DFT results

At the GGA-PBE level, SnSi3 in P3m1 shows a calculated bandgap of 0.00 eV.

At the GGA-PBE level, Zn2TeS in P-4m2 shows a ΔHf of -0.57 eV per atom.

At the PBEsol+D3(BJ)+SOC level, a sheet of SnSSe (two layers, turned 180°, Se over Sn) shows a calculated bandgap of 0.51 eV.

At the PW91 level, V3Mn3SnPb in P-6m2 (superlattice, 1/1 stacking) shows an electronic DOS in a window of about ±0.4 eV centered on the Fermi energy of 0.856 states/eV per atom, a spin polarisation of the electronic states near the Fermi level of 19.71 % and a maximum spin magnetic moment on a single atom of 1.313 Bohr magnetons.

At the PBE+D3(BJ) level, Zr2SSe3 in P3m1 shows a ΔHf of -1.42 eV per atom.

According to GGA-PBEsol, TiCo2Al in P4/mmm has a magnetic moment of 0.19 μB/atom. In the lab, TiCo2Al (Fm-3m) shows a net moment of 0.185 μB/atom.

At the PBE+D3(BJ) level, a freestanding sheet of In2SeS (two monolayers stacked with a 180° twist, sulfur above indium) shows a unit-cell edge length a of 3.947 Å, an average nearest-neighbor distance of 2.596 Å, a vertical distance between the top and bottom atoms of 13.53 Å and a centre-to-centre interlayer spacing of 8.247 Å.

At the r²SCAN+D3(BJ) level, SrH2 in Fm-3m shows an atomic volume of 16.5 A^3/atom. When SrH2 (Pnma) is measured, the volume is 14.93 Å³/atom (293 K, diffraction).